{"formula": "ZrHf2O6", "sg": "I4_1/amd, No. 141", "xc": "r2SCAN0", "mean atomic volume [Å³ per atom]": 14.0}
{"formula": "WMgC2", "sg": "I-42d, No. 122", "xc": "DFT-HSE06", "mean atomic volume [Å³ per atom]": 14.0}
{"formula": "Cu5Te4", "sg": "Pmm2, No. 25", "xc": "DFT-r2SCAN", "mean atomic volume [Å³ per atom]": 22.8}
{"formula": "AlTiB2O6", "sg": "P2/c, No. 13", "xc": "r2SCAN+U", "mean atomic volume [Å³ per atom]": 8.7}
{"formula": "CuAgGeSe3", "sg": "Cc, No. 9", "xc": "DFT-r2SCAN", "mean atomic volume [Å³ per atom]": 23.5}
{"formula": "HgGe5Si2SbAs", "sg": "P3m1, No. 156", "xc": "DFT-r2SCAN", "mean atomic volume [Å³ per atom]": 25.2}
{"formula": "Au2PtS4", "sg": "Fmmm, No. 69", "xc": "r2SCAN+rVV10", "mean atomic volume [Å³ per atom]": 26.8}
{"formula": "AgMgF5", "sg": "C2/c", "xc": "r2SCANh", "mean atomic volume [Å³ per atom]": 13.3}
{"formula": "K2Pt2Ge", "sg": "Immm", "xc": "DFT-r2SCAN", "mean atomic volume [Å³ per atom]": 24.3}
{"formula": "TaVO4", "sg": "Cmmm", "xc": "r2SCAN+U", "mean atomic volume [Å³ per atom]": 11.1}
{"formula": "WAl6La4Sr4SiO24", "sg": "Cmmm, No. 65", "xc": "DFT-r2SCAN", "mean atomic volume [Å³ per atom]": 11.0}
{"formula": "SnCoMn", "sg": "Cmcm, No. 63", "xc": "DFT-r2SCAN", "mean atomic volume [Å³ per atom]": 15.5}
{"formula": "AuSrSb", "sg": "P6_3/mmc, No. 194", "xc": "DFT-r2SCAN", "mean atomic volume [Å³ per atom]": 28.3, "experiment": "volume = 27.40 Å³/atom (diffraction)"}
{"formula": "CaLi2SiTe4", "sg": "I-42m, No. 121", "xc": "r2SCAN+rVV10", "mean atomic volume [Å³ per atom]": 28.4}
{"formula": "WNd2O6", "sg": "P2/c, No. 13", "xc": "r2SCAN+U", "mean atomic volume [Å³ per atom]": 13.7, "experiment": "WNd2O6 (C2/c): volume = 13.86 Å³/atom (diffraction)"}
{"formula": "Tl2NiMnO6", "sg": "P21/c", "xc": "r2SCANh", "mean atomic volume [Å³ per atom]": 10.8}
{"formula": "Zr6CCl12", "sg": "R-3", "xc": "DFT-r2SCAN", "mean atomic volume [Å³ per atom]": 23.3}
{"formula": "FeMg2LiO4", "sg": "Pmn2_1, No. 31", "xc": "r2SCAN+U+rVV10", "mean atomic volume [Å³ per atom]": 11.4}
{"formula": "Mo2AsTe4", "sg": "R-3m, No. 166", "xc": "r2SCAN+rVV10", "mean atomic volume [Å³ per atom]": 25.6}
{"formula": "CrTiSi4", "sg": "F222, No. 22", "xc": "DFT-r2SCAN", "mean atomic volume [Å³ per atom]": 12.9}
{"formula": "CaAl2As2", "sg": "R-3m", "xc": "HSE06+D3", "mean atomic volume [Å³ per atom]": 22.3}
{"formula": "HgNH2Cl", "sg": "Pmma, No. 51", "xc": "rev-vdW-DF2", "mean atomic volume [Å³ per atom]": 15.2}
{"formula": "K2Pd2Ge", "sg": "Immm", "xc": "DFT-r2SCAN", "mean atomic volume [Å³ per atom]": 25.0}
{"formula": "L12 Al3Hf", "xc": "DFT-r2SCAN", "mean atomic volume [Å³ per atom]": 16.8}